{"compound": "InAlSb2", "space_group": "P-4m2", "system": "+0.5% biaxial strain in the (001) plane", "method": "PET-OMat-S (machine-learned potential)", "cell volume per atom [Å³ per atom]": 33.4}
{"compound": "In", "space_group": "Pm-3m", "method": "PBEsol", "cell volume per atom [Å³ per atom]": 27.5, "experimental value": "In (I4/mmm): volume = 26.14 Å³/atom (diffraction)"}
{"compound": "SnZrSrBaO6", "space_group": "F-43m", "system": "+2% biaxial strain in the (001) plane", "method": "rigid-ion Morse (force field)", "cell volume per atom [Å³ per atom]": 14.6}
{"compound": "TlCu2S2", "space_group": "I4/mmm", "method": "PBE", "cell volume per atom [Å³ per atom]": 19.8, "experimental value": "volume = 19.09 Å³/atom (diffraction)"}
{"compound": "Na2VGeO5", "space_group": "P4/nmm", "method": "PBE+U", "cell volume per atom [Å³ per atom]": 13.1}
{"compound": "2H delafossite AlCuO2", "method": "LDA", "cell volume per atom [Å³ per atom]": 9.6, "experimental value": "volume = 9.99 Å³/atom (diffraction)"}
{"compound": "ZnMn3O7", "space_group": "R-3", "method": "PBE+U", "cell volume per atom [Å³ per atom]": 11.3}
{"compound": "BiSeCl", "space_group": "Pnma", "system": "at 4.5 GPa", "method": "SevenNet-0 (machine-learned potential)", "cell volume per atom [Å³ per atom]": 26.1}
{"compound": "Al3In2Sc3N8", "space_group": "C2/m", "system": "C2/m order with 67% unlike pairs", "method": "PET-OMAD-S+D3(BJ) (machine-learned potential)", "cell volume per atom [Å³ per atom]": 10.3}
{"compound": "calcite-type ScBO3", "system": "+2.4% biaxial strain in the (0001) plane", "method": "PBE", "cell volume per atom [Å³ per atom]": 10.5, "experimental value": "unstrained ScBO3 (R-3c): volume = 9.93 Å³/atom (diffraction)"}
{"compound": "Co4WNb", "space_group": "F-43m", "method": "MACE-MPA-0 (machine-learned potential)", "cell volume per atom [Å³ per atom]": 12.4}
{"compound": "WMoSe4", "space_group": "P-6m2", "system": "at 4 GPa", "method": "rev-vdW-DF2", "cell volume per atom [Å³ per atom]": 19.2}
{"compound": "TiZrSe4", "space_group": "I-4m2", "system": "+3% biaxial strain in the (001) plane", "method": "PET-OMat-S (machine-learned potential)", "cell volume per atom [Å³ per atom]": 26.3, "experimental value": "unstrained TiZrSe4 (P2/m): volume = 23.13 Å³/atom (diffraction)"}
{"compound": "Se", "space_group": "P3_121", "system": "-0.8% biaxial strain in the (0001) plane", "method": "r2SCAN+D3(BJ)", "remark": "doubtful: it relaxed to a cell whose proportions differ from the given one's by over 8%", "cell volume per atom [Å³ per atom]": 26.6, "experimental value": "unstrained Se (P3121): volume = 27.26 Å³/atom (diffraction)"}
{"compound": "NbScSr2O6", "space_group": "Amm2", "system": "+3% biaxial strain in the (010) plane", "method": "WC", "cell volume per atom [Å³ per atom]": 13.8}
{"compound": "hexagonal MoP", "system": "at 2.5 GPa", "method": "MACE-MPA-0 (machine-learned potential)", "cell volume per atom [Å³ per atom]": 14.0, "experimental value": "MoP (P-6m2) at ambient pressure: volume = 14.35 Å³/atom (diffraction)"}
{"compound": "body-centered cubic Ag", "method": "PET-OMat-S (machine-learned potential)", "cell volume per atom [Å³ per atom]": 17.9, "experimental value": "Ag (Fm-3m): volume = 16.87 Å³/atom (diffraction)"}
{"compound": "BiTe", "space_group": "P-3m1", "method": "GFN1-xTB (tight binding)", "cell volume per atom [Å³ per atom]": 30.9, "experimental value": "volume = 33.94 Å³/atom (diffraction)"}
{"compound": "In4PAs3", "space_group": "R3m", "system": "at 4 GPa", "method": "PET-OMAD-S (machine-learned potential)", "cell volume per atom [Å³ per atom]": 25.9}
{"compound": "Fe2SrO3", "space_group": "Cmmm", "method": "PBEsol", "cell volume per atom [Å³ per atom]": 12.8}
{"compound": "thortveitite-type Sc2Si2O7", "system": "-2% biaxial strain in the (001) plane", "method": "PBEsol", "cell volume per atom [Å³ per atom]": 11.3, "experimental value": "unstrained Sc2Si2O7 (C2/m): volume = 11.47 Å³/atom (diffraction)"}
{"compound": "TaLaO4", "space_group": "P-4m2", "method": "LAK", "cell volume per atom [Å³ per atom]": 13.0, "experimental value": "TaLaO4 (Cmc21): volume = 13.63 Å³/atom (diffraction)"}
{"compound": "hcp Os", "method": "PBEsol", "cell volume per atom [Å³ per atom]": 13.9, "experimental value": "volume = 13.99 Å³/atom (diffraction)"}
{"compound": "AlInO3", "space_group": "R-3c", "method": "PBE", "cell volume per atom [Å³ per atom]": 10.4}